In the lab, TiCaO3 (E2_1 (perovskite type), Pm-3m) at ambient pressure shows a = 3.81 Å (listed as cubic, diffraction). In the lab, TiCaO3 (Pnma) at ambient pressure shows a density of 4 g/cm³. At the r2SCAN meta-GGA level, cubic perovskite TiCaO$_3$ (under 12 GPa) shows a unit cell dimension a of 3.788 Å, a D$_{calc}$ of 4.152 g/cc, a ⟨d$_{NN}$⟩ of 2.051 Å, a minimum first-shell distance around Ti of 1.894 Å, a longest Ti–neighbour distance in the first coordination sphere of 1.894 Å and a volumetric strain of -5.352 %.

Measurements on PdTe2 (P-3m1) find a volume of 23.90 Å³/atom (113 K, diffraction). At the rev-vdW-DF2 level, PdTe$_2$ (P6$_3$/mmc, #194) shows an average volume per atom of 25.7 Å³ per atom.

At the HSE06 hybrid DFT level, Sc$_2$Ge$_2$Te$_5$ (P$\bar{3}$m1, #164) (ε$_{biax}$ = +1.2% in the (0001) plane) shows a calculated energy gap of 1.05 eV.

According to MACE-MPA-0 (machine-learned potential), TiNb$_2$Sr$_3$O$_9$ (P$\bar{3}$m1, #164) has a c$_{44}$ of 97.90 GPa.

According to PBE+D3(BJ), Sb$_2$Te$_3$ (R$\bar{3}$m, #166) (+1.5% uniaxial strain parallel to [11$\bar{2}$0]) has a lowest q = 0 optical phonon frequency ν$_{opt}$ (minus sign if imaginary) of 52.09 1/cm.

According to DFT-LDA, ReSTe (P$\bar{6}$m2, #187) (remark: doubtful: it includes the strain energy of another functional's geometry) has an E$_{form}$ of -0.05 eV/atom.

According to GGA-PBEsol, a two-dimensional (2D) nanosheet of GeBiSbS$_4$ has an E$_{form}$ of -0.26 eV/atom.

According to GGA-PBEsol, GaInO3 (R3) has an E$_{form}$ of -1.68 eV/atom.

According to PET-OMat-S (machine-learned potential), VBiBa$_2$O$_6$ (P4/mmm, #123) has a bulk modulus B of 113 GPa.

According to GGA-PBE, Y$_2$CsCAs (P4mm, #99) has a lowest q = 0 optical phonon frequency ν$_{opt}$ (minus sign if imaginary) of 40.98 1/cm.

Measurements on unstrained Sn (I41/amd) find a volume of 27.05 Å³/atom (diffraction). According to TPSS, β-Sn (I41/amd) (+3% biaxial strain in the (001) plane) has an average volume per atom of 28.7 Å³ per atom.

In the lab, HfTiO4 (orthorhombic, Pbcn) shows an optical gap of 3.42 eV (film, annealed, indirect allowed transition, XPS Hf:Ti 0.38:0.62, optical absorption). According to DFT-LDA, HfTiO$_4$ (Cmmm, #65) (ε$_{biax}$ = -1.6% in the (001) plane) has a calculated energy gap of 2.19 eV.

According to GGA-PBE, NbTaLi$_2$O$_6$ (R$\bar{3}$, #148) has a calculated energy gap of 2.87 eV.

According to CHGNet 0.3.0 (machine-learned potential), Ti$_2$SrBaO$_6$ (P4mm, #99) (ε$_{biax}$ = +1.5% in the (001) plane) has a total energy per atom referenced to zero strain of 4.403 meV atom⁻¹ and an avg. in-plane stress (+ = tension) of 3.584 GPa.

At the PET-OMAD-S (machine-learned potential) level, SnHfSi$_2$O$_8$ (P2, #3) (ε$_{biax}$ = +2% in the (010) plane) shows an average volume per atom of 11.2 Å³ per atom.

At the r2SCAN meta-GGA level, In5GaAl2N8 (Cm) (-2.4% biaxial strain in the (001) plane) shows a unit cell dimension a of 22.11 Å, a unit-cell edge length b of 3.291 Å, a c of 5.999 Å, a D$_{calc}$ of 6.346 g/cc, a ⟨d$_{NN}$⟩ of 1.984 Å and a minimum first-shell distance around In of 2.084 Å.

At the PET-OMAD-S (machine-learned potential) level, a two-dimensional (2D) nanosheet of CuTe (remark: without LO-TO splitting) shows a top zone-centre optical mode of 210 1/cm.

According to GGA-PBE, Al3P2As (P3m1) (+0.75% uniaxial strain along [0001]) has an average volume per atom of 21.9 Å³ per atom.

According to PET-MAD-S 1.6 (machine-learned potential), Cu$_3$VTi$_2$ (P3m1, #156) (under 8 GPa) has an average volume per atom of 12.9 Å³ per atom.

According to PET-OMat-S (machine-learned potential), PbMn$_6$Ge (P4/mmm, #123) (remark: not the ground state) has an average volume per atom of 13.2 Å³ per atom.

At the PET-OMAD-S (machine-learned potential) level, NbYSi$_2$ (Pmc2$_1$, #26) shows a modulus of rigidity (Hill average) of 75.67 GPa and an aggregate Young's modulus Y (VRH) of 189.2 GPa.

According to r2SCAN meta-GGA, Hf$_2$ZrSr$_3$O$_9$ (P4/mmm, #123) (ε$_{biax}$ = -2.25% in the (110) plane) (remark: doubtful) has a total energy per atom referenced to zero strain of 16.45 meV atom⁻¹.

At the GGA-PBE level, NiCu (Pm-3m) (remark: doubtful: it includes the strain energy of another functional's geometry) shows an energy difference ΔE with respect to the P$\bar{6}$m2 phase of 47.57 meV atom⁻¹.

According to PBE+D3(BJ), Ga$_2$ScP$_2$As (P$\bar{6}$m2, #187) has a D$_{calc}$ of 3.667 g/cc, a ⟨d$_{NN}$⟩ of 2.453 Å, a unit cell dimension a of 4.237 Å, a c of 9.358 Å and a mean distance d$_{avg}$ of the 4 nearest atoms from the Ga site of 2.496 Å.